First-principles data

Nb3Mo2Rh in P4/mmm | PBEsol | average volume per atom: 16.1 Å^3/atom
cubic diamond (carbon), uniaxial strain ∥ [111]: +2.4% | SCC-DFTB (tight binding) | average volume per atom: 5.7 Å^3/atom; vs experiment: unstrained C (Fd-3m): volume 5.67 Å³/atom (323 K, diffraction)
Sr2CuO3 in Immm, -1% uniaxial strain along [001] | r2SCAN | average volume per atom: 14.4 Å^3/atom; vs experiment: unstrained Sr2CuO3 (Immm): volume 14.54 Å³/atom (diffraction)
Ba3GeO5 in P-43m | r2SCAN+D3(BJ)-ATM | average volume per atom: 19.0 Å^3/atom
tin disulfide in Fd-3m | PET-OMAD-S (machine-learned potential) | average volume per atom: 22.9 Å^3/atom
Ba2ScAgO4 in P4/mmm | r2SCAN+D3(BJ)-ATM | average volume per atom: 17.7 Å^3/atom
HgSnSrO2Cl2 in Cm | PBEsol | average volume per atom: 20.9 Å^3/atom
Rh4Ti2SiGe in Cmmm | r2SCAN+SOC | average volume per atom: 13.8 Å^3/atom